Calculated properties

PBEsol gives B₅P₃AsSb (R3m) a formation energy per atom of -0.10 eV/atom.
r2SCAN gives BeAg₂SnTe₄ (I4̄2m) (+1.5% shear strain between [100] and [001]) a D(E) averaged from about 0.2 eV below to about 0.2 eV above E_F of 0.095 states/eV per atom, a strain energy of 0.470 meV atom⁻¹ and a τ of 0.334 GPa.
PBEsol gives KAgAl₂S₄ (I4̄2m) a single-crystal elastic constant C11 of 61.11 GPa, a single-crystal elastic constant C12 of 52.19 GPa, a single-crystal elastic constant C13 of 43.65 GPa, a single-crystal elastic constant C33 of 94.19 GPa, a single-crystal elastic constant C44 of -0.60 GPa and a frequency of the highest optical mode at Γ in the computed cell of 464.8 cm⁻¹.
r²SCAN+D3(BJ) predicts that TeSe₂ (Cmmm) has an average volume per atom of 29.4 Å^3/atom.
Measurements on GeO2 (P42/mnm) find a volume of 9.21 Å³/atom (diffraction). PET-OMat-S (machine-learned potential) predicts that GeO₂ (Ama2) has an average volume per atom of 17.0 Å^3/atom.
PBEsol predicts that YInCu₂O₄ (P2/m) has an average volume per atom of 14.4 Å^3/atom.
PBEsol predicts that ordered Ta₀.₅Nb₀.₅ (P2₁/m) has an average volume per atom of 17.6 Å^3/atom.
r2SCAN gives In₆AlAs₆Sb (R3m) an average volume per atom of 28.6 Å^3/atom.
DD-RSH-CAM predicts that Ca₅B₃O₉F (Cm) has a calculated bandgap of 8.45 eV.
HSE06 gives PtPbPO6 (P312) a formation energy per atom of -1.14 eV/atom.
HSE06 predicts that Hf₂ZrMoSe₈ (C2/m) (remark: not the ground state) has a D(E) averaged from about 0.4 eV below to about 0.4 eV above E_F of 0.201 states/eV per atom, a DOS spin polarization near E_F of 68.63 % and a maximum atom-resolved spin moment of 1.795 μB.
MACE-MPA-0 (machine-learned potential) predicts that HfZr₂TiO₈ (P4̄2m) has a formation energy per atom of -3.46 eV/atom.
r²SCAN+SOC predicts that ordered Ba₂.₅Sr₀.₅Zn (I4/mmm) has a formation energy per atom of -0.09 eV/atom.
r2SCAN predicts that Sc₃Ru₂Tl (P4/mmm) (on the lattice of Sc3Ru2Al) (remark: without LO-TO splitting) has an ω_max(Γ) of 339 cm⁻¹.
PBEsol gives MgCdHg2S4 (Pm) a lowest optical-branch frequency at the BZ center (negative for an imaginary mode) of 24.10 cm⁻¹.
r2SCAN predicts that FrBrCl (C2/m) (remark: doubtful) has a hole effective mass (harmonic mean over directions) of 1.461 mₑ.
HISS+SOC gives Mg₂Cd₂ZnTe₅ (R3m) a calculated min. direct gap of 1.974 eV.
r2SCAN gives Ba3La (Pmm2) an average volume per atom of 54.9 Å^3/atom.
rVV10 predicts that Cu₂Bi₂O₂SSe (P4mm) (-2.4% uniaxial strain along [001]) (remark: without LO-TO splitting) has an ω_max(Γ) of 402 cm⁻¹.
PBEsol gives MgTa₂O₆ (C2/m) (remark: doubtful) an electron effective mass m* of 1.49 mₑ.
Experimentally, unstrained TeO2 (alpha-TeO2 (paratellurite), P41212) has a smallest direct gap of 3.79 eV (powder, diffuse reflectance spectroscopy). GLLB-SC gives TeO₂ (Fdd2) (+2% uniaxial strain along [010]) a calculated min. direct gap of 5.989 eV.
PBEsol gives V₂PdCu (P4/mmm) an incompressibility of 205 GPa.
r2SCAN predicts that Na₄Be₄As₃P (Imm2) has a mean electronic dielectric constant ε_∞ of 6.933 and a static refractive index n(0) averaged over directions of 2.633.
r2SCAN gives Ba2CdTe2F2 (P-4m2) a calculated bandgap of 2.19 eV.